Simulation summary

Crystal	Symmetry	measured	Theory	Result
lead fluorobromide	Pnma, #62	PbBrF (P4/nmm): volume = 22.10 Å³/atom (diffraction)	r2SCAN	volume 23.6 Å^3/atom
Sr4Fe3ZrO12	R-3	-	r²SCAN+U	volume 12.1 Å^3/atom
CoRh2O4	Fd-3m	ordered moment = 3.11 μB (for Co, at 4 K, by neutron diffraction, on a powder)	PBE	max. atomic moment 2.21 μB; magnetisation μ_0M 0.00 T; energy gain of the FM state over the most stable alternative spin configuration -16 meV per magnetic atom
YGaF₆	Fm3̄m, #225	-	r2SCAN	formation enthalpy -3.65 eV atom⁻¹
LiCuP2N4	I-4	-	r2SCAN	volume 9.4 Å^3/atom
TbPt₂Al	R3̄m, #166	-	PBE	density 13.13 g/cm3; DOS(E_F) 0.32 per eV per atom
ScAsSe	P4/nmm, #129	-	r2SCAN	density 5.62 g/cm3; energy above the convex hull of competing phases 64 meV/atom; cohesive energy (E_coh) 4.53 eV atom⁻¹; DOS(E_F) 0.14 per eV per atom
Cs₂TlBiF₆	Fm3̄m, #225	-	PBE	net magnetization 0.00 μ_B/atom
VMo₂P₃	P6̄m2, #187	-	r2SCAN	volume 14.0 Å^3/atom
TlSc₅S₈	C2/m, #12	-	r2SCAN	density 3.61 g/cm3; energy above the convex hull of competing phases 11 meV/atom; cohesive energy (E_coh) 5.29 eV atom⁻¹
Co₂CrBr₆	Pc, #7	-	r²SCAN+U+rVV10	volume 24.5 Å^3/atom
SrPd2Cd2	I4/mmm	-	r²SCAN+rVV10	volume 23.0 Å^3/atom